Calculated properties

Formula; Symmetry; Case; experiment; Method; Remark; Result
FeZr₃Sc₃Te₂; Amm2; -; -; r2SCAN meta-GGA; -; average DOS within approximately ±0.4 eV of the Fermi level 0.940 states/eV per atom
SnInAg₆; P4/mmm; point defect As_Sn, under +3% of biaxial strain in the (001) plane, 1 in 4; -; DFT-LDA; -; "length of lattice vector a 5.960 angstrom; c-axis length 3.921 angstrom; average nearest-neighbor distance at the 12-coordinate dopant site 2.902 angstrom; relative change in mean atomic volume -0.736 %"
NbWS4; Cm; -; -; GGA-PBEsol; doubtful: it includes the strain energy of another functional's geometry; ΔH_f -1.03 eV/atom
ordered Hg₀.₅Zn₀.₅S₀.₅Se₀.₅; P3m1; -; -; GGA-PBEsol; -; "length of lattice vector a 4.023 angstrom; c-axis length 6.786 angstrom"
ZrMoP; P-62m; (10-10) surface, 11.9 Å film; -; GGA-PBEsol; -; computed bandgap energy 0.00 eV
Ta₃N₅; Cmcm; (010) slab, 10.2 Å film; Ta3N5 (orthorhombic, Cmcm): ionisation energy = 6.2 eV (nanostructure, UPS); GGA-PBEsol; -; ionization energy 6.18 eV
NiIrSi₂; Pmm2; -; -; GGA-PBEsol; -; "average DOS within approximately ±0.2 eV of the Fermi level 0.286 states/eV per atom; mean magnitude of the group velocity on the Fermi surface 5.420 10⁵ m/s"
In2AlAs3; I-4m2; (100) surface, 4.2 Å film; -; GGA-PBEsol; -; surface energy 0.52 J m-2
Sn₂CaMg₂S₅; I4/mmm; (100) slab, 4.0 Å film; -; PW91; -; conduction band minimum below the vacuum level 2.80 eV
NiTiSi₂; Pmn2₁; (100) slab, 5.7 Å film; -; GGA-PBE; -; workfunction 4.42 eV
NiAgCu2; P21/m; (010) surface, 4.0 Å film; -; EAM (force field); -; surface energy 1.50 J m-2
alpha-WB; I41/amd; (110) surface, 6.7 Å film; -; GGA-PBE; -; average DOS within approximately ±0.4 eV of the Fermi level 0.437 states/eV per atom
CuPt; P6̄m2; (112̄0) slab, 5.5 Å film; -; GGA-PBE; -; "mean NN distance 2.563 angstrom; z_max − z_min of the slab's atomic positions 4.023 angstrom; smallest interatomic separation 2.528 angstrom"
Ga2AlSb3; Imm2; (100) surface, 4.3 Å film; -; PET-OMAD-S (machine-learned potential); -; surface energy 0.49 J m-2
ordered Ti₃In₀.₅Al₀.₅C; P4/mmm; point defect Si_Al, 1 in 4; -; GGA-PBEsol; -; "length of lattice vector a 4.162 angstrom; c-axis length 8.312 angstrom; average nearest-neighbor distance at the 12-coordinate dopant site 2.852 angstrom; relative change in mean atomic volume -0.612 %"
CoRuTa₂; P4/mmm; (110) slab, 8.5 Å film; -; GGA-PBEsol; -; surface energy 2.41 J m-2